Simulation summary

Hf2Zr3In (space group P4/mmm, No. 123) was studied in PET-OMat-S (machine-learned potential), where its bulk modulus equals 84 GPa. Sr2PtH4 (space group I4/mmm, No. 139) was studied in vdW-DF3-opt1, where its mean electron effective mass equals 0.39 m_e. ordered Ga0.75Al0.25P0.5Sb0.5 (space group P3m1, No. 156) (+1% uniaxial deformation along [11-20]) was studied in DFT-LDA, where its calculated band gap equals 0.00 eV. InAl2AsSb2 (space group P3m1, No. 156) was studied in optB86b-vdW, where its formation energy equals -0.15 eV/atom. HfTi2S5Se (space group P3m1, No. 156) was studied in HSE06+D3(BJ) (remark: doubtful), where its calculated band gap equals 0.29 eV. HfTi2SiC4 (space group P3m1) was studied in PET-OMat-S (machine-learned potential), where its lowest optical phonon at the zone centre (negative if imaginary) equals 71.43 cm⁻¹. Within PBEsol on HSE06 bands+SOC, BaAlSnH (space group P3m1, No. 156) is found to have an electron mobility at 300 K (mean over directions) of 175.3 cm²/(V s), an electron mobility at 300 K (in the basal plane) of 234.8 cm²/(V s), an electron mobility at 300 K (along c) of 56.28 cm²/(V s), a hole mobility at 300 K (mean over directions) of 668.8 cm²/(V s) and a hole mobility at 300 K (in the basal plane) of 916.6 cm²/(V s). Ca3As2 (space group P-3m1, No. 164) was studied in hybrid DFT (HSE06) (remark: doubtful: it relaxed to a cell whose proportions differ from the given one's by over 8%), where its calculated smallest direct gap equals 2.097 eV. Within DFT (PBEsol), MgPt6Ag (space group Fm-3m, No. 225) is found to have a longitudinal speed of sound in a polycrystal of 4.262 km/s, a transverse speed of sound in a polycrystal of 2.034 km/s and an elastic Debye temperature of 275.1 K. CsKS (space group R-3m, No. 166) was studied in DFT-LDA, where its elastic constant C33 equals 28.79 GPa, its elastic constant C44 equals 10.24 GPa, its Poisson's ratio (Hill average) equals 0.340, its longitudinal speed of sound in a polycrystal equals 3.155 km/s, its transverse speed of sound in a polycrystal equals 1.553 km/s and its elastic Debye temperature equals 157.2 K. Tl2Se (space group P-3m1, No. 164) was studied in vdW-DF3-opt1, where its density of states within about 0.2 eV of the Fermi level equals 0.074 states/eV per atom. Cd2HgZnS4 (space group Amm2) was studied in DFT (r2SCAN), where its density equals 5.360 g/cm³, its mean distance to the nearest neighbour equals 2.445 Å, its lattice constant a equals 4.064 Å, its lattice constant b equals 8.173 Å, its lattice constant c equals 11.55 Å and its mean distance from the S site to its 4 nearest neighbours equals 2.500 Å. Within DFT (r2SCAN), KInTe2 (space group I4/mcm, No. 140) is found to have a volume of 35.2 Å³/atom. Measurements on it find a volume of 33.78 Å³/atom (296 K, diffraction). Within PET-OMat-S+D3(BJ) (machine-learned potential), ZnTeO4 (space group P2/c, No. 13) (at 12 GPa) is found to have a lowest optical phonon at the zone centre (negative if imaginary) of 139.0 cm⁻¹. Within BLYP, scheelite-type BaWO4 ((001) in-plane biaxial strain of -3%, no out-of-plane cell relaxation) is found to have a calculated band gap of 4.85 eV. Within DFT (PBEsol), ordered Mg0.2Zn0.8 (space group I4/m, No. 87) is found to have a bulk modulus of 69 GPa. Mo2Si (space group P-3m1) was studied in DFT (r2SCAN), where its volume equals 14.6 Å³/atom. Within DFT (PBEsol), Hf2NiIr (space group Fm-3m) (remark: without LO-TO splitting) is found to have a highest zone-center phonon frequency of 152 cm-1. Within DFT (PBEsol), ordered CdSn0.5Si0.5As2 (space group I-42m, No. 121) is found to have a density of states within about 0.2 eV of the Fermi level of 0.106 states/eV per atom, a shear modulus (Hill average) of 24.67 GPa, a Young's modulus (Hill average) of 65.06 GPa, an elastic constant C11 of 78.50 GPa, an elastic constant C12 of 48.65 GPa and an elastic constant C13 of 48.96 GPa. Within DD-PBE0, Sr3GeO5 (space group P-43m, No. 215) is found to have a calculated smallest direct gap of 5.093 eV. NbWMo4 (space group Cmm2, No. 35) was studied in PET-OMAD-S (machine-learned potential), where its lowest optical phonon at the zone centre (negative if imaginary) equals 65.37 cm⁻¹. Within HISS, Sr2Y (space group I4/mmm, No. 139) (at the lattice parameters of Sr2Ca) is found to have a calculated band gap of 0.00 eV. Ti2VB2 (space group P4/mbm, No. 127) was studied in DFT (r2SCAN), where its resistivity from phonons at 300 K (in the basal plane) equals 30.12 μΩ cm, its resistivity from phonons at 300 K (along c) equals 19.73 μΩ cm, its electron-phonon coupling constant λ equals 0.505 and its electrons' mean free path at 300 K equals 3.471 nm. Zn4Si (space group I-42m) was studied in DFT (PBEsol) (remark: without LO-TO splitting), where its highest zone-center phonon frequency equals 323 cm-1.